Computed values

B3LYP predicts that a neutral Mg vacancy (next to 3 S and 1 Se) in Mg$_2$HgS$_2$Se (P3m1, No. 156) (24-atom cell) (remark: doubtful: the moment doesn't fit the electron count, so bands are partly filled on this k-mesh) has a theoretical maximum gap around the Fermi energy of 1.627 eV, a theoretical energy gap between occupied and unoccupied states of 0.000 eV, a total magnetic moment per cell of 1 μB and a maximum spin magnetic moment on a single atom of 0.178 μB.
PBE+D3(BJ) gives Ga$_5$AlP$_6$ (P3m1, No. 156) a theoretical maximum gap around the Fermi energy of 1.371 eV and a theoretical energy gap between occupied and unoccupied states of 1.371 eV.
HSE06 predicts that substitutional Ta on the W site in WMoSe$_4$ (P$\bar{6}$m2, No. 187) (1 in 4) has a theoretical maximum gap around the Fermi energy of 0.886 eV and a theoretical energy gap between occupied and unoccupied states of 0.000 eV. In the lab, Mo0.5W0.5Se2 (monolayer, P63/mmc) shows an optical gap of 1.65 eV (monolayer, 12 K, photoluminescence).
rSCAN predicts that Si (R$\bar{3}$m, No. 166) (under -2% of biaxial strain in the (111) plane) has a theoretical maximum gap around the Fermi energy of 0.562 eV and a theoretical energy gap between occupied and unoccupied states of 0.562 eV. Measurements on unstrained Si (phase not stated) find a band gap of 1.1 eV (indirect, bulk).
HSE06 gives substitutional Ga on the C site in SiCO$_4$ (P2$_1$, No. 4) (1 in 4) a theoretical maximum gap around the Fermi energy of 6.269 eV, a theoretical energy gap between occupied and unoccupied states of 0.604 eV, a total magnetic moment per cell of 1 μB and a maximum spin magnetic moment on a single atom of 0.475 μB.
revPBE gives In$_2$GaAlN$_4$ (P3m1, No. 156) a theoretical maximum gap around the Fermi energy of 0.790 eV and a theoretical energy gap between occupied and unoccupied states of 0.790 eV.
PBE+D3(BJ) predicts that S substituting for Se (site 2 of 2) in gamma-GaSe (R3m) (1 in 14) has a theoretical maximum gap around the Fermi energy of 0.831 eV and a theoretical energy gap between occupied and unoccupied states of 0.831 eV. Experiment gives undoped GaSe (R3m) a band gap of 2.1 eV (Photoluminescence).
r²SCAN predicts that a neutral O vacancy (site 5 of 6) in La3LuO6 (Cm) (30-atom cell) has a theoretical maximum gap around the Fermi energy of 3.294 eV and a theoretical energy gap between occupied and unoccupied states of 0.536 eV.
PBE+D3(BJ) predicts that Al8As7Bi (Pmm2) has a theoretical maximum gap around the Fermi energy of 0.590 eV and a theoretical energy gap between occupied and unoccupied states of 0.590 eV.
r²SCAN gives Cd6S5Se (P3m1) a theoretical maximum gap around the Fermi energy of 1.270 eV and a theoretical energy gap between occupied and unoccupied states of 1.270 eV.
HSE06 gives a neutral native As interstitial in Ca$_2$AsH (P4/mmm, No. 123) (32-atom cell) (remark: doubtful: the moment doesn't fit the electron count, so bands are partly filled on this k-mesh) a theoretical maximum gap around the Fermi energy of 0.774 eV, a theoretical energy gap between occupied and unoccupied states of 0.000 eV, a total magnetic moment per cell of 0.750 μB and a maximum spin magnetic moment on a single atom of 0.166 μB.
PBEsol predicts that KTaO3 (Pm-3m) has a theoretical maximum gap around the Fermi energy of 2.133 eV and a theoretical energy gap between occupied and unoccupied states of 2.133 eV. As measured, it has a band gap of 3.5 eV (perovskite).